With HSE06@PBE, we obtain for the (100) surface of YAlO3 (Pnma) (10.7 Å film) a theoretical smallest direct gap of 5.235 eV. With SCAN, we obtain for HfTi2N3 (C2/c) (remark: doubtful: it includes the strain energy of another functional's geometry) an energy of formation of -1.96 eV/atom. Calculations on MoReS3Se (Pm) with rev-vdW-DF2 yield an energy of formation of -0.67 eV/atom. Calculations on HgZn5Te6(010) surface (Cm) (6.5 Å film) with HSE06@PBE yield a theoretical smallest direct gap of 2.347 eV. With DFT (r2SCAN), we obtain for Cu3TaSe2S2 (Cmm2) a density of 5.678 g/cm³, a mean distance to the nearest neighbour of 2.351 Å, a lattice constant a of 7.770 Å, a lattice constant b of 8.016 Å, a lattice constant c of 5.574 Å and a mean distance from Se to its 4 nearest neighbours of 2.464 Å. With PET-OMAD-S (machine-learned potential), we obtain for GeAlAsSe(110) surface (P4/mmm) (5.5 Å film) a surface energy of 0.25 J/m2. With MACE-MPA-0 (machine-learned potential), we obtain for a substitutional B impurity at the N site (B_N) (next to 6 Zr) in Zr2NbN3 (P-3m1) (1 in 12) a substitution energy of 1.69 eV. Calculations on WTeS (Cm) with GW (G₀W₀@PBE) yield a theoretical band gap of 1.16 eV. With DFT (LDA), we obtain for a slab model of the (111) surface of caesium hexachlorogermanate (about 11 Å thick, with Cu for the outermost Cs) an ionization energy of 6.94 eV. With DFT (PBE), we obtain for rocksalt columbium carbide a density of states within about 0.2 eV of the Fermi level of 0.362 states/eV per atom and a mean Fermi velocity of 8.165 10⁵ m/s. Calculations on Ti4Ni4Si3Ge (P-43m) with DFT (PBEsol) yield a longitudinal speed of sound in a polycrystal of 7.220 km/s, a transverse speed of sound in a polycrystal of 4.140 km/s and an elastic Debye temperature of 566.4 K. With r2SCAN+D3(BJ), we obtain for AuBr (P42/ncm) a mean electron mass of 0.71 m_e. With PBEsol+D3(BJ), we obtain for a freestanding sheet of In4TeSe2S (Pm) (1 layer) (remark: doubtful) an ionization energy of 5.84 eV. Calculations on HfTiGe2Si2 (C2) with SevenNet-l3i5 (machine-learned potential) yield an energy of formation of -0.46 eV/atom. Calculations on a neutral In-on-Sc antisite in ScInN2 (P-6m2) (32-atom cell, from the pure elements) with DFT (PBEsol) yield a defect formation energy of 3.90 eV. Calculations on Li4Ag2InBi (R3m) with DFT (PBEsol) yield a volume of 18.0 Å³/atom. Calculations on hafnium germanate (Cmmm) with MACE-MPA-0+D3(BJ) (machine-learned potential) yield a volume of 11.0 Å³/atom. In experiments on HfGeO4 (I41/a), the volume is 10.34 Å³/atom (diffraction). With DFT (PBEsol), we obtain for Cd2Zn4Se3Te3 (P3m1) an elastic constant C13 of 32.87 GPa, an elastic constant C33 of 97.77 GPa, an elastic constant C44 of 16.94 GPa and a Poisson's ratio (Hill average) of 0.327. With LAK, we obtain for V10B4PbSi (I422) a density of states within about 0.4 eV of the Fermi level of 0.436 states/eV per atom. Calculations on MnFeGaBi(100) surface (Pmn2_1) (8.2 Å film) with DFT (PBE) (remark: doubtful: it includes the strain energy of another functional's geometry) yield a surface energy of 0.88 J/m2. Calculations on a freestanding sheet of Al3GaTe2SeS with DFT (LDA) (remark: doubtful) yield an electron affinity of 3.99 eV. Calculations on a neutral O vacancy (V_O) (site 2 of 4) in LaYTa2O8 (P2) (24-atom cell, from the pure elements) with DFT (PBEsol) yield a defect formation energy of 6.65 eV. Calculations on a substitutional Cd impurity at the Bi site (Cd_Bi) in BiTaN2S (P-6m2) (1 in 6) with DFT (r2SCAN) yield a density of states within about 0.4 eV of the Fermi level of 0.179 states/eV per atom. Calculations on Ag2CuSn (P2_1/m) with DFT (PBEsol) yield a shortest distance between two atoms of 2.693 Å. With MACE-MPA-0 (machine-learned potential), we obtain for ZnCd2Hg3Te6 (P1) a bulk modulus of 35 GPa. Calculations on zincblende aluminium arsenide(110) surface (F-43m) (4.1 Å film) with DFT (PBE) yield a mean distance to the nearest neighbour of 2.414 Å, a distance between the film's outermost nuclei of 2.486 Å and a shortest distance between two atoms of 2.414 Å. Calculations on a neutral Ga vacancy (V_Ga) (next to 4 N) in Ga2Al2N3As (P3m1) (32-atom cell, from the pure elements) with DFT (PBE) (remark: doubtful) yield a defect formation energy of 0.58 eV. Calculations on B3 aluminum monophosphide with PBE0 yield a theoretical band gap of 3.07 eV. Measurements on it find a band gap of 2.45 eV (300 K, indirect). With WC, we obtain for a neutral La vacancy (site 1 of 2) in La3Al2GaO9 (P-3m1) (45-atom cell) (remark: doubtful) a net spin moment of the cell of 0.086 μB and a largest spin moment on one atom of 0.006 μB. With DFT (PBEsol), we obtain for the (11-20) surface of Zr2CN (R-3m) (4.9 Å film) a mean distance to the nearest neighbour of 2.226 Å, a distance between the film's outermost nuclei of 3.246 Å and a shortest distance between two atoms of 2.200 Å. With DFT (PBE), we obtain for a slab model of the (11-20) surface of InGaN2 (about 8 Å thick (on the ordered crystal's own axes), with As for the outermost In) a theoretical band gap of 1.20 eV. With DFT (PBE), we obtain for the (11-20) surface of RhCo (P-6m2) (6.6 Å film) a density of states within about 0.2 eV of the Fermi level of 1.322 states/eV per atom, a spin polarisation near the Fermi level of -41.80 % and a largest spin moment on one atom of 2.056 μB.